When CeIr3B2 (space group P6/mmm) is calculated with GGA-PBEsol, the theoretical density is 15.27 g/cm³, the average nearest-neighbor distance ⟨dNN⟩ is 2.365 Å, the length of lattice vector a is 5.456 Å, the lattice parameter c is 3.115 Å and the avg. NN distance at the Ce site (20 neighbors) is 3.141 Å. Experimentally, it has a = 5.52, c = 3.066 Å (diffraction).
When CuGaO2 (space group Pna21, no. 33) is calculated with GGA-PBEsol, the theoretical density is 5.883 g/cm³, the average nearest-neighbor distance ⟨dNN⟩ is 1.877 Å, the length of lattice vector a is 5.339 Å, the lattice parameter b is 6.445 Å, the lattice parameter c is 5.423 Å and the avg. NN distance at the Cu site (4 neighbors) is 2.138 Å. In the lab, it shows a = 5.46, b = 6.61, c = 5.274 Å (293 K, synchrotron powder X-ray diffraction, on the paper's own axes). In the lab, CuGaO2 (R-3m) shows a density of 6.034 g/cm³ (X-ray).
When BaTiO3 (space group Amm2, no. 38) is calculated with GGA-PBE, the theoretical density is 5.715 g/cm³, the average nearest-neighbor distance ⟨dNN⟩ is 2.069 Å, the length of lattice vector a is 3.982 Å, the lattice parameter b is 5.808 Å, the lattice parameter c is 5.860 Å and the min. NN distance for Ti is 1.849 Å. In experiments on it, a = 3.99, b = 5.669, c = 5.682 Å (diffraction, on the paper's own axes). In experiments on BaTiO3 (tetragonal, P4mm), the density is 6.01 g/cm³ (single crystal).
We ran GGA-PBE on HfWO2 (space group P-6, no. 174) and found that its theoretical density is 13.60 g/cm³, its average nearest-neighbor distance ⟨dNN⟩ is 2.134 Å, its length of lattice vector a is 4.935 Å, its lattice parameter c is 6.847 Å and its mean distance between the Hf site and its first-shell neighbors is 2.157 Å.
We ran r²SCAN on InAlSb2 (space group P3m1) and found that its theoretical density is 4.960 g/cm³, its average nearest-neighbor distance ⟨dNN⟩ is 2.719 Å, its length of lattice vector a is 4.486 Å, its lattice parameter c is 7.401 Å and its avg. NN distance at the Sb site (4 neighbors) is 2.758 Å.
When LaZrAl8 (space group C2/m) is calculated with r²SCAN, the theoretical density is 3.778 g/cm³, the average nearest-neighbor distance ⟨dNN⟩ is 2.668 Å, the length of lattice vector a is 12.06 Å, the lattice parameter b is 4.462 Å, the lattice parameter c is 7.782 Å and the conventional unit-cell parameter β is 110.6 degrees.
When PbSnSe2 (space group R3m, no. 160) is calculated with rev-vdW-DF2, the theoretical density is 5.968 g/cm³, the average nearest-neighbor distance ⟨dNN⟩ is 2.826 Å, the length of lattice vector a is 4.072 Å, the lattice parameter c is 28.12 Å and the avg. NN distance at the Sn site (4 neighbors) is 2.959 Å.
When ordered Na0.5Li0.5Mn2S4 (space group F-43m, no. 216) (-1% biaxial strain in the (110) plane) is calculated with GGA-PBEsol, the theoretical density is 3.491 g/cm³, the average nearest-neighbor distance ⟨dNN⟩ is 2.326 Å, the shortest center-to-vertex distance in the Na coordination polyhedron is 2.452 Å, the largest Na–ligand distance in the first coordination shell is 2.470 Å and the lattice strain perpendicular to the (110) planes is 1.268 %.
We ran GGA-PBE on LuF3 (space group P-3m1, no. 164) and found that its theoretical density is 6.974 g/cm³. In experiments on LuF3 (Pnma), the density is 8.33 g/cm³ (given as specific gravity).
We ran GGA-PBE on ordered SnSe0.75S0.25 (space group Pm-3m, no. 221) and found that its theoretical density is 5.706 g/cm³, its average nearest-neighbor distance ⟨dNN⟩ is 3.002 Å, its length of lattice vector a is 6.004 Å and its avg. NN distance at the Sn site (6 neighbors) is 3.002 Å.
When InSn (space group Pm-3m) is calculated with GGA-PBEsol, the theoretical density is 7.420 g/cm³, the average nearest-neighbor distance ⟨dNN⟩ is 3.238 Å, the length of lattice vector a is 3.739 Å and the min. NN distance for Sn is 3.238 Å.
We ran GGA-PBE on bcc Au and found that its theoretical density is 18.16 g/cm³, its average nearest-neighbor distance ⟨dNN⟩ is 2.860 Å, its length of lattice vector a is 3.302 Å and its avg. NN distance at the Au site (8 neighbors) is 2.860 Å. Experimentally, Au (fc cubic, Fm-3m) has a density of 19.3 g/cm³ (293 K).